La3Bi5O8I4Cl4 (space group Cmm2) by r2SCAN+rVV10 => cell volume per atom 22.1 A^3/atom
copper metavanadate (space group P1̄) by DFT-r2SCAN => cell volume per atom 13.7 A^3/atom
Ca10 O25 V6 (space group P6̄) by r2SCAN+U => cell volume per atom 14.3 A^3/atom
In1 Li3 O8 V2 (space group R3) by DFT-r2SCAN => cell volume per atom 13.3 A^3/atom
O8 Rh2 Ti1 Zn3 (space group C2/m) by DFT-r2SCAN => cell volume per atom 10.8 A^3/atom
Ga2O3 (space group C2/m) by DFT-HSE06 => cell volume per atom 10.4 A^3/atom
Cd1 Mg2 S3 (space group Cmc2₁) by DFT-HSE06 => cell volume per atom 23.6 A^3/atom
FeNi15Cu4 (space group P21/m) by DFT-r2SCAN => cell volume per atom 10.8 A^3/atom
lutetium carbodiimide (space group P6₃22) by DFT-r2SCAN => cell volume per atom 15.1 A^3/atom [experiment: Lu2(CN2)3 (R32): volume = 15.16 Å³/atom (293 K, diffraction)]
B2 Co2 U1 (space group I4/mmm) by DFT-r2SCAN => cell volume per atom 11.5 A^3/atom
As1 Ba4 Se3 (space group I4/mmm) by r2SCAN+rVV10 => cell volume per atom 36.3 A^3/atom
C1 Hf1 N3 Zr3 (space group Pm3̄m) by DFT-r2SCAN => cell volume per atom 12.2 A^3/atom